{"formula": "orthorhombic silicon(IV) selenide", "xc": "r2SCAN+rVV10", "theoretical density [g cm⁻³]": 3.68, "formation energy ΔE_cp relative to the most competing phases [meV/atom]": 15, "E_coh [eV/atom]": 3.90, "experimental value": "density = 3.65 g/cm³; SiSe2 (phase not stated): cohesive energy = 3.61 eV per atom (heats of formation)"}
{"formula": "K2PtTe2", "sg": "Cmc21", "xc": "r2SCAN+rVV10", "K_0 [GPa]": 27}
{"formula": "Cd4TeS3", "sg": "R3m", "case": "(11-23) surface", "xc": "r2SCAN meta-GGA", "specific surface energy [J m-2]": 0.45}
{"formula": "dicalcium germanate (Ca2GeO4)", "sg": "P21/c", "case": "(010) face", "xc": "r2SCAN meta-GGA", "remark": "perhaps lowered by a distortion", "specific surface energy [J m-2]": 0.93}
{"formula": "La3BiTe2", "sg": "P-3m1", "case": "(01-12) surface", "xc": "r2SCAN meta-GGA", "specific surface energy [J m-2]": 0.47}
{"formula": "AlCu8", "sg": "I4/mmm", "xc": "r2SCAN meta-GGA", "G [GPa]": 56, "Young's modulus of elasticity [GPa]": 150}
{"formula": "Y3CuGeSe7", "sg": "P63", "xc": "r2SCAN meta-GGA", "magnetization M [μB/atom]": 0.00}
{"formula": "BiFeO6SrTi", "sg": "R3", "xc": "r2SCAN+U", "max. atomic moment [μB]": 3.97, "μ_0M [T]": 0.00, "ferromagnetic stabilization energy relative to the lowest competing magnetic order [meV per magnetic atom]": -13}
{"formula": "Ba2ErO11V3", "sg": "P21/c", "xc": "r2SCAN+U with the gap of HSE06, with independent particles", "extinction coefficient κ of the film at a wavelength of 365 nm": 0.00, "n_film(365 nm)": 2.11}
{"formula": "AuCd2GaSe4", "sg": "Cm", "xc": "HSE06 with spin-orbit coupling where it matters, over all directions", "effective mass of electrons [m_e]": 0.09}
{"formula": "Cd2HgSSe2", "sg": "Cmc21", "case": "(010) face", "xc": "r2SCAN+rVV10", "specific surface energy [J m-2]": 0.39}
{"formula": "C2TaY", "sg": "R-3m", "xc": "r2SCAN meta-GGA", "G [GPa]": 165, "Young's modulus of elasticity [GPa]": 397}
{"formula": "NdAl2Ge2", "sg": "P-3m1", "case": "(10-13) surface", "xc": "r2SCAN+rVV10", "vacuum work function [eV]": 4.16}
{"formula": "Cu3S2Te2V", "sg": "Cmm2", "xc": "r2SCAN+rVV10", "G [GPa]": 26, "Young's modulus of elasticity [GPa]": 65}
{"formula": "Ni4ScSn", "sg": "F-43m", "xc": "G0W0 from r2SCAN", "G0W0 quasiparticle lifetime of electrons 2 eV above the Fermi level [fs]": 8.8, "λ_IMFP of electrons at an energy of 2 eV (G0W0) [nm]": 1.69, "λ_IMFP of electrons at an energy of 5 eV (G0W0) [nm]": 0.6, "hot-hole lifetime at 2 eV (G0W0) [fs]": 2.3, "hot-hole inelastic mean free path λ_h at 2 eV from one-shot GW [nm]": 0.4}
{"formula": "zircon-type hafnium(IV) silicate", "xc": "r2SCAN with the gap of HSE06, with independent particles", "maximum principal long-wavelength index of refraction": 1.90, "single-oscillator energy E_0 [eV]": 12.2}
{"formula": "CuPO3F", "sg": "P21/c", "xc": "r2SCAN+U", "theoretical density [g cm⁻³]": 3.33, "formation energy ΔE_cp relative to the most competing phases [meV/atom]": 26}
{"formula": "beta-tricalcium dinitride", "xc": "rev-vdW-DF2", "theoretical density [g cm⁻³]": 2.74, "formation energy ΔE_cp relative to the most competing phases [meV/atom]": 11, "experimental value": "Ca3N2 (α, Ia-3): density = 2.67 g/cm³ (X-ray)"}
{"formula": "Al9Ir3Pr2", "sg": "Cmcm", "xc": "r2SCAN meta-GGA", "V/N [Å³ per atom]": 17.2}
{"formula": "clinoenstatite-type magnesium metagermanate", "case": "temperature: 300", "xc": "DFT (PBEsol)", "maximum directional κ_lat at T = 300 K from the phonon BTE with PBEsol force constants [W/m·K]": 15.88, "PBEsol-BTE mean phonon thermal conductivity at 300 K neglecting phonon-isotope scattering [W/m·K]": 11.49, "four-phonon scattering fraction for heat-carrying phonons at 300 K (BTE, PBEsol) [%]": 3.9, "thermal-conductivity-weighted median phonon mean free path Λ_50 at 300 K (Boltzmann transport, PBEsol) [nm]": 68.4, "lattice thermal conductivity along the a axis at 300 K from the Boltzmann transport equation with the PBEsol functional [W/m·K]": 9.50, "BTE-calculated LTC parallel to the b axis at 300 K using the PBEsol functional [W/m·K]": 8.70}
{"formula": "C2Y3", "sg": "P-3m1", "xc": "r2SCAN+rVV10", "K_0 [GPa]": 58}
{"formula": "stannite Cu2ZnGeSe4", "sg": "I-42m", "xc": "HSE06 hybrid DFT", "heat of formation [eV/atom]": -0.49}
{"formula": "Ag2GeTe4Zn", "sg": "I-4", "xc": "r2SCANh", "magnetization M [μB/atom]": 0.00}
{"formula": "AuMg2", "sg": "I4/mcm", "xc": "r2SCAN meta-GGA", "V/N [Å³ per atom]": 20.0, "experimental value": "AuMg2 (Pnma): volume = 18.99 Å³/atom (diffraction)"}
{"formula": "Cs2PdBi2", "sg": "Cmcm", "xc": "HSE06 hybrid DFT", "calculated energy band gap [eV]": 0.99}
{"formula": "Ca2Mn6ScSi6", "sg": "I4/mmm", "xc": "r2SCAN, from the optical spectrum", "free-carrier plasma frequency ω_p [eV]": 1.75}
{"formula": "Al6Ge5", "sg": "R-3c", "xc": "r2SCAN meta-GGA", "theoretical density [g cm⁻³]": 3.95, "formation energy ΔE_cp relative to the most competing phases [meV/atom]": 47, "E_coh [eV/atom]": 3.68}
{"formula": "AgHf4Pd", "sg": "P4/mmm", "xc": "r2SCAN meta-GGA", "heat of formation [eV/atom]": -0.31}
{"formula": "Al2C2Hf3Ta", "sg": "P3m1", "xc": "linear response in r2SCAN", "electron-phonon interaction constant λ": 0.34}
{"formula": "Ag2Pd5Sb", "sg": "I4/mmm", "xc": "r2SCAN, harmonic", "min ω_opt(Γ) (r2SCAN, < 0 if imaginary) [cm^-1]": 88, "r2SCAN wavenumber of the highest optical mode at Γ excluding the non-analytical term [cm^-1]": 198, "lowest phonon frequency at cell-doubling wave vectors from r2SCAN (negative values denote imaginary modes) [cm^-1]": -19, "r2SCAN most negative phonon frequency (0 if no imaginary modes) [cm^-1]": -19, "highest r2SCAN phonon frequency [cm^-1]": 201}
{"formula": "Rh2UO6", "sg": "P42/mnm", "xc": "HSE06 hybrid DFT", "magnetization M [μB/atom]": 0.00}
{"formula": "GaNO2Zn2", "sg": "Cmc21", "xc": "r2SCAN with independent particles and HSE06's gap, at long wavelengths", "IPA birefringence Δn(0) in the static limit": 0.021, "zero-frequency IPA refractive index n(0)": 2.04}